[HSEsol] 2H-SnS2: high-frequency dielectric constant = 6.00; vs measured: electronic permittivity = 7.6 (in the basal plane)